Pb3Cd2SeTe4 (R-3m); DFT (r2SCAN); computed smallest direct gap 1.080 eV
γ′-trinickel aluminide (Pm-3m, #221), (001) in-plane biaxial strain of -0.8%; optB86b-vdW+SOC; density of states within about 0.2 eV of the Fermi level 0.928 states/eV per atom; largest spin moment on one atom 0.230 μB; largest orbital moment on one atom, in size 0.013 μB [measured: unstrained Ni3Al (cubic Cu3Au type (L1_2), Pm-3m): ordered moment = 0.075 μB (for Ni, magnetisation)]
aluminum monosulfide (AlS) (P63/mmc, #194); optPBE-vdW; lowest optical phonon at the zone centre (negative if imaginary) 18.52 cm⁻¹
CuAuCs4As2 (C2/m, #12), uniaxial strain ε = -1.5% along [100]; hybrid DFT (HSE06); computed band gap 1.6 eV
ordered Hf0.5Ti0.5NiW (Imm2, #44); hybrid DFT (HSE06); volume 15 Å³ per atom
ordered Na0.5Li0.5MgBN2 (C222, #21); BLYP; mean electronic relative permittivity 3.030; long-wavelength refractive index (mean over directions) 1.741
Mg3HgTe4 (Cmmm); DFT (r2SCAN); density of states within about 0.2 eV of the Fermi level 0.220 states/eV per atom
V2Mo4C3 (P31m, #157); SCAN; computed band gap 0.0 eV
delafossite CoPdO2, [11-20]–[1-100] shear strain: +3.6%; DFT-PBEsol; resistivity at 300 K 5 μΩ cm [measured: unstrained CoPdO2 (delafossite, R-3m): resistivity = 2 μΩ cm (in the basal plane, 298 K)]
ordered In1.5Al0.5P (Ibam, #72); hybrid DFT (HSE06); formation energy -0.1 eV per atom
ordered AuCd0.5Zn1.5Al0.5Ga0.5S4 (P1, #1); DFT-PBEsol; density 5.342 g/cm³; mean distance to the nearest neighbour 2.312 Å; lattice constant a 6.383 Å; lattice constant b 6.621 Å; lattice constant c 7.766 Å; mean distance from the Au site to its 4 nearest neighbours 2.491 Å
AlNiRuSc (F-43m, #216); DFT (LDA); lowest optical phonon at the zone centre (negative if imaginary) 196.2 cm⁻¹
Lu2Ba3O7 (I4/mmm, #139), (110) in-plane biaxial strain of -1%; DFT (r2SCAN); volume 16 Å³ per atom
NiTi2B2 (P4/mbm, #127); TPSS; density of states within about 0.2 eV of the Fermi level 0.668 states/eV per atom
In2LiAgSe4 (I-4, #82); PBEsol+D3; mean electron effective mass 0.11 electron masses
AgYSr2F8 (I4/mmm, #139); DFT-PBEsol; volume 15 Å³ per atom
ordered W0.5Mo0.5Pt2 (P4/mmm, #123); EAM (force field); shear modulus (Hill average) 38.31 GPa; Young's modulus (Hill average) 108.0 GPa; elastic constant C11 261.7 GPa; elastic constant C12 144.5 GPa; elastic constant C13 186.7 GPa; elastic constant C33 218.1 GPa
monoclinic aluminum niobate; DFT (r2SCAN) (remark: without LO-TO splitting); highest zone-center phonon frequency 935 cm⁻¹
ordered MgLaCuSi1.5Ge0.5 (C2, #5); DFT-PBEsol; lowest optical phonon at the zone centre (negative if imaginary) 80.90 cm⁻¹
ordered K1.5Rb0.5PdH2 (Amm2, #38); rev-vdW-DF2 (remark: doubtful: it includes the strain energy of another functional's geometry); formation energy -0.3 eV per atom
Zn2Pt2IrNiTa2 (C222, #21), (001) in-plane biaxial strain of -0.8%; DFT (r2SCAN); density of states within about 0.2 eV of the Fermi level 0.586 states/eV per atom; energy relative to the unstrained cell 2.329 meV/atom; mean in-plane stress, positive in tension -3.294 GPa
strontium zirconate (SrZrO3) (Pnma, #62), (001) in-plane biaxial strain of +2%; PET-OMat-S (machine-learned potential); volume 14 Å³ per atom [measured: unstrained SrZrO3 (Pnma): volume = 13.79 Å³/atom (diffraction)]
ordered Na0.5Li0.5H (P4/mmm, #123); DFT (LDA); volume 11 Å³ per atom
Ni5Re (P-62m, #189); PET-OMat-S (machine-learned potential); volume 11 Å³ per atom
ordered Hg0.8Cd0.2Se0.2Te0.8 (R3m, #160), [11-20]–[0001] shear strain: +3.6%; DFT (r2SCAN); mean distance to the nearest neighbour 2.790 Å; shortest distance from Te to its first shell of neighbours 2.821 Å; longest distance from Te to its first shell of neighbours 2.854 Å
AlAg2BS4 (I-4, #82); DFT (r2SCAN); computed band gap 2.6 eV
Ni2RhTi (I4/mmm, #139), at the lattice parameters of TiRhCu2; SCAN+rVV10; density of states within about 0.2 eV of the Fermi level 0.596 states/eV per atom; mean Fermi velocity 2.826 10⁵ m/s; spin polarisation near the Fermi level -45.67 %; largest spin moment on one atom 0.562 μB
KFrI2 (R-3m, #166), (0001) in-plane biaxial strain of +1.5%; DFT-PBEsol; static dielectric constant 6
ordered ZnSe0.75Te0.25 (Pmm2, #25); r2SCAN+D3(BJ); volume 24 Å³ per atom
Li2H6PtO6 (P-3); HSE06+D3; computed smallest direct gap 4.627 eV
HfMgLi2Se4 (P2/m, #10); SCAN0; computed smallest direct gap 2.434 eV
ordered RuGe0.4Si0.6 (P4/mmm, #123); HSE12s; computed band gap 0.0 eV